Simulation summary

revPBE gives InVO4 (indium vanadate) (Cmmm) a volume of 11.8 Å³ per atom. Measurements on InVO4 (Cmcm) find a volume of 13.53 Å³/atom (diffraction).